Simulation summary

According to HSE, Pd6Au2Zn3Cd (I4mm) has an atomic volume of 15.4 A^3/atom.
According to GGA-PBEsol, rhombohedral B1 N3 Ti4 (R3̄m) has a bulk modulus K of 268 GPa.
According to MACE-MPA-0 (machine-learned potential), CaCdSe2 (P4/mmm) has a shear modulus (VRH average) of 26.25 GPa, a Hill Young's modulus E_H of 67.12 GPa, a C11 of 90.12 GPa, a C12 of 36.40 GPa, a C13 of 29.23 GPa and a C33 of 85.08 GPa.
According to r2SCAN+D3(BJ), CsK2Na2H5 (C2/m) (remark: doubtful: it includes the strain energy of another functional's geometry) has an E_f of -0.25 eV per atom.
According to r2SCANh, tetragonal As2 Ga4 P1 Sb1 (I4̄) has an atomic volume of 23.3 A^3/atom.
Measurements on unstrained ZnSe (wurtzite, P63mc) find a band gap of 2.83 eV. At the HISS level, wurtzite zinc monoselenide (P6₃mc) (-4.5% biaxial (101̄0) strain at constant perpendicular cell length) shows a theoretical minimum direct band gap of 3.296 eV.
At the GGA-PBEsol level, tetragonal GeTe₂ (germanium ditelluride) (P4₂/mnm) shows a N(E) within ~0.2 eV of E_F of 0.816 states/eV per atom.
In experiments on HfN (Fm-3m), the volume is 11.53 Å³/atom (diffraction). At the MS2 level, rock salt hafnium(III) nitride shows an atomic volume of 11.4 A^3/atom.
At the GGA-PBEsol level, Mo₂GaC MAX phase (P6₃/mmc) shows an atomic volume of 13.0 A^3/atom.
According to r²SCAN, LaYPtCu (Amm2) (on the lattice of LaYPtPd) has an average nearest-neighbor distance of 2.909 Å and a mean distance between the copper site and the 9 closest atoms of 2.999 Å.
Experimentally, TiRu (Pm-3m) has a volume of 14.47 Å³/atom (diffraction). At the PET-OMat-S (machine-learned potential) level, CsCl-type TiRu shows an atomic volume of 14.6 A^3/atom.
At the r2SCAN+D3(BJ) level, rhombohedral I4 Mg1 V1 (R3̄m) (under uniaxial strain of +1.2% in the [112̄0] direction) shows a lowest Γ-point phonon frequency excluding acoustic modes (imaginary reported as negative) of 17.04 1/cm.